[DD-RSH-CAM] LiO (P42/mnm): calculated band gap = 8.80 eV [lab value: LiO (P63/mmc): optical gap = 3.0 eV (powder, 295 K, UV/Vis diffuse reflectance)]
[PBEsol+DMFT] TiAlC2 (P4/mmm), cell parameters taken from HfAlC2: calculated band gap = 0.00 eV
[hybrid DFT (HSE06)] HfTiRu2 (Fm-3m), -1.2% biaxial strain in the (001) plane: calculated band gap = 0.00 eV
[DFT (LDA)] V3Cu2 (I4/mmm), under 3 GPa pressure: calculated band gap = 0.00 eV
[PBEsol+D3(BJ)] LiCa2AgI6 (R3): calculated band gap = 3.31 eV
[WC] AuI (C2/m): calculated band gap = 1.00 eV
[hybrid DFT (HSE06)] Ta3B2 (P4/mbm): calculated band gap = 0.00 eV
[hybrid DFT (HSE06)] Cd2Zn (C2/m): calculated band gap = 0.00 eV
[N12] AgCuHgGeSe4 (I-4), biaxial ε_∥ = -1%, (100) plane: calculated band gap = 0.00 eV
[DFT (LDA)] wurtzite BeO (P63mc): calculated band gap = 7.62 eV [lab value: band gap = 10.6 eV]
[GFN1-xTB (tight binding)] GeSi2 (P-3m1), +3% biaxial strain in the (0001) plane: calculated band gap = 0.39 eV
[hybrid DFT (HSE06)] ZrPd6In (P4/mmm): calculated band gap = 0.00 eV